Computed values

Q: What does LDA give for GaCuSeTe in I2<sub>1</sub>2<sub>1</sub>2<sub>1</sub>?
A: The volume is 23.4 Å³ per atom.

Task: estimate the PET-MAD-S 1.6 (machine-learned potential) result for MoW<sub>2</sub> in P-3m1 (+1.5% biaxial strain in the (0001) plane).
Answer: volume 16.2 Å³ per atom

Experimentally, MgCl2 (P-3m1) has a volume of 22.68 Å³/atom (diffraction).
Q: What does SevenNet-0 (machine-learned potential) give for MgCl<sub>2</sub> in Pnnm?
A: The volume is 22.6 Å³ per atom.

Task: estimate the PBE result for wolframite-type TaScO<sub>4</sub> (-1.5% uniaxial strain along [001]).
Answer: volume 11.9 Å³ per atom

Q: What does PET-OMat-S (machine-learned potential) give for CdMnO2 in C2/m (remark: doubtful)?
A: The volume is 12.6 Å³ per atom.

Q: What does SevenNet-0 (machine-learned potential) give for Sc<sub>3</sub>YIn<sub>4</sub>N<sub>8</sub> in P3m1 (-2% biaxial strain in the (11-20) plane)?
A: The volume is 15.5 Å³ per atom.

Experiment gives HgF (I4/mmm) a volume of 18.25 Å³/atom (diffraction).
Q: What does LDA give for HgF in I4/mmm?
A: The volume is 17.1 Å³ per atom.

Task: estimate the PET-OMAD-S (machine-learned potential) result for SnAgLu in P-62m.
Answer: volume 21.9 Å³ per atom

Q: What does LDA give for Li7TaO6 in R3?
A: The volume is 8.8 Å³ per atom.

Task: estimate the r2SCAN result for Si5C3 in Cm (-0.8% biaxial strain in the (001) plane).
Answer: volume 12.5 Å³ per atom

Q: What does PBEsol give for Cd<sub>2</sub>BaS<sub>3</sub> in Cmmm?
A: The volume is 27.2 Å³ per atom.

Task: estimate the r2SCAN result for Pb<sub>3</sub>GeSn<sub>2</sub> in P3m1 (at 2 GPa).
Answer: volume 34.6 Å³ per atom

Q: What does r2SCAN give for AlSc<sub>4</sub>BN<sub>6</sub> in P3m1?
A: The volume is 12.5 Å³ per atom.

In the lab, ZrN (Fm-3m) shows a volume of 11.99 Å³/atom (diffraction).
Task: estimate the SevenNet-0 (machine-learned potential) result for ZrN in F-43m.
Answer: volume 15.5 Å³ per atom

Q: What does AM05+U give for GaCuSSe in Cc (+2.4% biaxial strain in the (100) plane)?
A: The volume is 20.7 Å³ per atom.

Q: What does PET-OMat-S (machine-learned potential) give for TiHfPbCaO<sub>6</sub> in Pm (at 6 GPa)?
A: The volume is 12.8 Å³ per atom.

Task: estimate the PBE result for Zr<sub>2</sub>N in P4<sub>2</sub>/mnm.
Answer: volume 16.2 Å³ per atom

Q: What does PBEsol give for Ge<sub>2</sub>Si in I-4m2?
A: The volume is 21.9 Å³ per atom.

In the lab, CuSbS2 (Pnma) shows a volume of 20.69 Å³/atom (diffraction).
Task: estimate the PET-OMAD-S+D3(BJ) (machine-learned potential) result for CuSbS<sub>2</sub> in Pnma.
Answer: volume 19.1 Å³ per atom

Task: estimate the PET-OMat-S (machine-learned potential) result for GaMnGe in P4/nmm (+0.5% biaxial strain in the (100) plane).
Answer: volume 15.2 Å³ per atom

Q: What does PBEsol give for Ga<sub>2</sub>In<sub>3</sub>N<sub>5</sub> in Cm (+1.5% uniaxial strain along [010])?
A: The volume is 13.8 Å³ per atom.

Experiment gives Sn (I41/amd) a volume of 27.06 Å³/atom (298 K, diffraction).
Task: estimate the PBE result for simple cubic Sn.
Answer: volume 29.5 Å³ per atom

Measurements on unstrained SrTiO3 (Pm-3m) find a volume of 11.91 Å³/atom (diffraction).
Q: What does rSCAN give for cubic SrTiO3 in Pm-3m (+1% uniaxial strain along [110])?
A: The volume is 12.0 Å³ per atom.

Task: estimate the PW91 result for NbW2C3 in P3m1 (P3m1 order with 17% unlike pairs).
Answer: volume 13.1 Å³ per atom

Q: What does PBE give for MoWCSi in Pmm2 (-0.5% biaxial strain in the (100) plane)?
A: The volume is 12.9 Å³ per atom.

Q: What does LDA give for sulvanite-type Cu3TaSe4 in P-43m?
A: The volume is 21.1 Å³ per atom.

Task: estimate the PET-OMAD-S (machine-learned potential) result for PbHfGe<sub>2</sub> in P-4m2.
Answer: volume 29.8 Å³ per atom

When Ta2O5 (Pmmm) is measured, the volume is 12.73 Å³/atom (diffraction).
Task: estimate the LDA result for Ta<sub>2</sub>O<sub>5</sub> in I4/mmm.
Answer: volume 18.2 Å³ per atom

Task: estimate the PBE+D3(BJ) result for AuK<sub>2</sub>F<sub>5</sub> in Cmcm.
Answer: volume 22.8 Å³ per atom

Task: estimate the GFN1-xTB (tight binding) result for Mo<sub>2</sub>S<sub>3</sub>Se in P2<sub>1</sub>/m (+1% uniaxial strain along [010]) (remark: doubtful: it relaxed to a cell whose proportions differ from the given one's by over 8%).
Answer: volume 18.6 Å³ per atom

Task: estimate the PBE result for In<sub>8</sub>As<sub>5</sub>Sb<sub>3</sub> in Pm (+3% biaxial strain in the (100) plane).
Answer: volume 33.5 Å³ per atom

Task: estimate the PET-MAD-S 1.6 (machine-learned potential) result for AlInScN<sub>3</sub> in P3m1.
Answer: volume 10.7 Å³ per atom